Simulation summary

## Sr2InTaO6 in C2/m, on the lattice of Sr2GaTaO6
HSE06 results
computed minimum direct band gap: 6.394 eV
measured: unstrained Sr2InTaO6 (P21/c): band gap 3.84 eV (powder, diffuse reflectance)

## Zn5Cd2S5Te2 in R3m, no. 160
r²SCAN+SOC results
computed minimum direct band gap: 0.286 eV

## MgO2 in Cmcm, no. 63
HSEsol results
computed minimum direct band gap: 4.821 eV
measured: MgO2 (Pa-3): optical gap 4.41 eV (nanostructure, UV-Vis absorption)

## GaNbF6 in Fm-3m
HSE06 results
computed minimum direct band gap: 4.680 eV

## ScSn3C3N in Pm
HSE06 results
computed minimum direct band gap: 2.349 eV

## beta-AuSe
r²SCAN+D3(BJ)-ATM+SOC results
remark: doubtful: the gap is so narrow that the bands may be crossed or inverted
computed minimum direct band gap: 1.054 eV

## Ga4InAs2Sb3 in Imm2, no. 44, +1% biaxial strain in the (001) plane
HISS results
computed minimum direct band gap: 0.807 eV
E_strain: 1.750 meV atom⁻¹
half-trace of the in-plane stress tensor (compression negative): 1.028 GPa

## B5N4P in I-4, no. 82
LAK results
computed minimum direct band gap: 4.571 eV

## Ag2ZnSiS4 in Pmn21
B1WC results
computed minimum direct band gap: 2.457 eV
measured: Ag2ZnSiS4 (Pc): optical gap 3.28 eV

## Ga3AlRb4Si2Ge2 in Imm2, no. 44, +0.8% uniaxial strain along [001]
HSE06 results
remark: doubtful: the k-mesh, or the interpolation on it, may be too coarse
computed minimum direct band gap: 0.627 eV

## AlGa2InAs4 in Cm, no. 8
HSE06 results
computed minimum direct band gap: 1.315 eV

## AlIn2YN4 in I-4, no. 82
LDA results
computed minimum direct band gap: 1.734 eV

## GaBr2I in P-1, no. 2, at 8 GPa
DD-r²SCANH results
computed minimum direct band gap: 4.090 eV

## Al3As2Sb in I-4m2, no. 119, +2.25% biaxial strain in the (110) plane, other dimensions held
DD-PBE0 results
computed minimum direct band gap: 1.388 eV

## AlScO3 in P21/m, no. 11
HSE06 results
computed minimum direct band gap: 6.944 eV

## Ta2O5 in C2/m, no. 12
HSE06 results
remark: doubtful: a label or description may not fit the structure that was computed
computed minimum direct band gap: 4.876 eV
measured: Ta2O5 (Amm2): band gap 4.0 eV (powder, diffuse reflectance)

## TlCaSeI in R3m, no. 160
HSE06 results
computed minimum direct band gap: 3.106 eV

## Cs2TeBr6 in I4/mmm, no. 139
B3PW91 results
computed minimum direct band gap: 3.413 eV

## layered NbLiO2, +3% uniaxial strain along [11-20], other dimensions held
GLLB-SC results
computed minimum direct band gap: 2.011 eV

## GaAl2N3 in Immm, -1.5% biaxial strain in the (010) plane
HSEsol results
computed minimum direct band gap: 4.569 eV
measured: GaAl2N3 (alloy, P63mc): band gap 4.87 eV (film, optical transmittance and reflectance)

## In2Ga3Al2P7 in R3m, on the lattice of In2Ga3Al2As7
HSE06 results
computed minimum direct band gap: 1.312 eV

## Al3GaN4 in P-4m2, no. 115
sX-LDA results
computed minimum direct band gap: 4.310 eV
measured: Al0.75Ga0.25N (alloy, wurtzite, P63mc): band gap 5.25 eV (film, 300 K, deep-UV photoluminescence)

## Al4N3P in P-43m, +2.25% biaxial strain in the (001) plane
HSE06 results
computed minimum direct band gap: 0.614 eV

## AgTlTe in Pnma
PBEsol results
computed minimum direct band gap: 0.626 eV